Calculated properties

Task: estimate the DFT-HSE06 result for In2PbBi2 in C2/m (remark: doubtful).
Answer: heat of formation 0.03 eV atom⁻¹

Q: What does revTPSS give for SrIrZn in Imma, No. 74 (remark: doubtful: it includes the strain energy of another functional's geometry)?
A: The heat of formation is -0.17 eV atom⁻¹.

Q: What does DFT-PBEsol give for CaZnGe in P6_3/mmc, No. 194?
A: The heat of formation is -0.56 eV atom⁻¹.

Task: estimate the SevenNet-l3i5 (machine-learned potential) result for AgGa4AlSe8 in P-42m.
Answer: heat of formation -0.59 eV atom⁻¹

Task: estimate the DFT-HSE06 result for Nb3Ru in Fm-3m.
Answer: heat of formation -0.29 eV atom⁻¹

Task: estimate the DFT (LDA) result for ScTi in P-6m2 (3 + 3 superlattice) (remark: doubtful).
Answer: heat of formation 0.07 eV atom⁻¹

Q: What does MACE-MPA-0 (machine-learned potential) give for MgYCuAsP in Cm, No. 8?
A: The heat of formation is -0.86 eV atom⁻¹.

Task: estimate the r2SCAN+SOC result for ZrWN in Imma, No. 74.
Answer: heat of formation -0.71 eV atom⁻¹

Q: What does MACE-MPA-0+D3(BJ) (machine-learned potential) give for CaSiGeO5 in C2/c, No. 15?
A: The heat of formation is -2.76 eV atom⁻¹.

Q: What does DFT-PBEsol give for ZrTi5C6 in P-3m1?
A: The heat of formation is -0.89 eV atom⁻¹.

Task: estimate the DFT-r2SCAN result for InGa3PSb3 in P3m1.
Answer: heat of formation -0.20 eV atom⁻¹

Task: estimate the r2SCAN+rVV10+SOC result for ZnMoS4 in P2/c, No. 13.
Answer: heat of formation -0.53 eV atom⁻¹

Q: What does DFT-r2SCAN give for ZnZr2N in R-3m, No. 166?
A: The heat of formation is -1.08 eV atom⁻¹.

Q: What does SevenNet-0 (machine-learned potential) give for Ca2SnS4 in Pbam, No. 55?
A: The heat of formation is -1.37 eV atom⁻¹.

Task: estimate the DFT-r2SCAN result for Ca2AsCl in P4/mmm.
Answer: heat of formation -1.88 eV atom⁻¹

Task: estimate the SevenNet-l3i5 (machine-learned potential) result for Ba2PbSrO4 in P4/mmm.
Answer: heat of formation -2.14 eV atom⁻¹

Q: What does MACE-MPA-0 (machine-learned potential) give for RbKAgSb in Ama2, No. 40?
A: The heat of formation is -0.40 eV atom⁻¹.

Task: estimate the DFT-PBEsol result for Zn2Mn2S3Te in Pm, No. 6.
Answer: heat of formation -0.40 eV atom⁻¹

Task: estimate the DFT-r2SCAN result for YHfNO2 in I2_12_12_1, No. 24.
Answer: heat of formation -3.17 eV atom⁻¹

Task: estimate the PET-OMAD-S (machine-learned potential) result for HfHgS2 in R-3m.
Answer: heat of formation -1.14 eV atom⁻¹

Q: What does DFT-r2SCAN give for Ta2Mo in P-3m1?
A: The heat of formation is -0.11 eV atom⁻¹.

Q: What does DFT-HSE06 give for Ga2AlSbTe3 in Cm?
A: The heat of formation is -0.40 eV atom⁻¹.

Task: estimate the DFT (LDA) result for Cu2Ga2Se2TeS in C2, No. 5.
Answer: heat of formation -0.45 eV atom⁻¹

Q: What does PET-MAD-S 1.6 (machine-learned potential) give for copper germanium selenide in P31m, No. 157?
A: The heat of formation is -0.22 eV atom⁻¹.
When Cu2GeSe3 (Cc) is measured, the formation enthalpy is -173.9 kJ/mol (powder, 298 K, EMF with a solid Cu+ electrolyte).

Q: What does DFT-PBEsol give for Nb2B in R3m?
A: The heat of formation is -0.28 eV atom⁻¹.

Q: What does DFT-r2SCAN give for AgCu2Ga in P4/mmm, No. 123?
A: The heat of formation is 0.01 eV atom⁻¹.

Q: What does DFT-r2SCAN give for Ga3Al2NSb4 in R3m, No. 160?
A: The heat of formation is 0.01 eV atom⁻¹.

Q: What does AM05 give for VNi5 in Cmmm, No. 65 (remark: doubtful: it includes the strain energy of another functional's geometry)?
A: The heat of formation is -0.18 eV atom⁻¹.

Task: estimate the DFT-r2SCAN result for ordered Ba0.5Sr0.5Te in P4/mmm, No. 123.
Answer: heat of formation -2.06 eV atom⁻¹

Q: What does SevenNet-l3i5 (machine-learned potential) give for SrCaSn2O6 in Pmc21?
A: The heat of formation is -2.22 eV atom⁻¹.

Q: What does DFT (LDA) give for Cs3RhF6 in R-3, No. 148?
A: The heat of formation is -2.56 eV atom⁻¹.

Q: What does DFT-PBEsol give for Ca2RhSi in Amm2?
A: The heat of formation is -0.57 eV atom⁻¹.